DFT results

Q: What does LDA give for VW₂MoSi₈ (P2/m, monoclinic)?
A: The volume per atom is 13.0 Å3/atom.

Task: estimate the MACE-MPA-0 (machine-learned potential) result for InVO₄ (I4₁/a, tetragonal) (uniaxial [110] strain of -0.75%).
Answer: total energy per atom referenced to zero strain 0.099 meV/atom and σ_uniaxial (tensile > 0) -0.384 GPa

Task: estimate the CHGNet 0.3.0 (machine-learned potential) result for PbCdS₂ (P3m1, trigonal) (at a pressure of 2 GPa).
Answer: volume per atom 28.4 Å3/atom

Q: What does PBE give for Hf2GeSiO8 (Cmm2) (+3.6% shear strain between [001] and [100])?
A: The directionally averaged hole effective mass (harmonic mean) is 2.121 m0.

Q: What does PBE give for ordered Ga₀.₄Al₀.₆P₀.₄As₀.₆ (Cm, monoclinic) ((001)-plane biaxial strain: +2.4%)?
A: The lattice parameter a is 21.23 Å, the unit-cell parameter b is 4.089 Å, the length of lattice vector c is 5.524 Å, the theoretical density is 3.649 g/cc, the mean nearest-neighbor separation is 2.440 Å and the shortest P–neighbor distance in the first coordination shell is 2.411 Å.

Q: What does LDA (VWN) give for C14 HfFe₂?
A: The magnetic moment is 0.91 μ_B/atom.
In the lab, HfFe2 (MgCu2 type, Fd-3m) shows a saturation moment per atom of 0.973 μB.

Task: estimate the SCAN result for NaH (Fm-3m) (+1% biaxial strain in the (001) plane).
Answer: volume per atom 13.9 Å3/atom
In the lab, unstrained NaH (Fm-3m) shows a volume of 14.53 Å³/atom (diffraction).

Task: estimate the PBE result for HfTiC2 (P4/mmm).
Answer: ΔEf -0.89 eV atom⁻¹

Task: estimate the revTPSS result for HgNO3 (R3m).
Answer: computed energy gap 0.00 eV

Q: What does PBEsol give for Ba2Si (Fm-3m) (+1.5% biaxial strain in the (001) plane, other dimensions held)?
A: The total energy per atom referenced to zero strain is 2.847 meV/atom and the mean in-plane stress σ∥ (positive = tensile) is 0.842 GPa.

Q: What does PET-MAD-S 1.6 (machine-learned potential) give for Pt₇PdGeSi₇ (Pm, monoclinic) (remark: without LO-TO splitting)?
A: The highest-frequency Γ mode without LO–TO splitting is 381 1/cm.

Task: estimate the PBEsol result for ordered Ta₀.₂₅Nb₀.₇₅N (R-3m, rhombohedral) (at a pressure of 4.5 GPa).
Answer: relative volume change -1.286 %

Q: What does PBE+D3(BJ) give for InGa7Se4S4 (Cm)?
A: The ΔEf is -0.61 eV atom⁻¹.

Q: What does r2SCAN give for scheelite-type AgTcO₄ (uniaxial [001] strain of +3%)?
A: The volume per atom is 13.6 Å3/atom.
Experiment gives unstrained AgTcO4 (I41/a) a volume of 13.84 Å³/atom (100 K, diffraction).

Q: What does r2SCAN give for Hf3Ti3N4O6 (Cm) (+1.2% biaxial strain in the (001) plane) (remark: doubtful)?
A: The directionally averaged hole effective mass (harmonic mean) is 1.559 m0 and the total energy per atom referenced to zero strain is 4.585 meV/atom.

Task: estimate the PBE+D4 result for MgCdS2 (R-3m) (-2.4% uniaxial strain along [11-20], other dimensions held).
Answer: directionally averaged hole effective mass (harmonic mean) 0.705 m0, total energy per atom referenced to zero strain 4.881 meV/atom and σ_uniaxial (tensile > 0) -3.626 GPa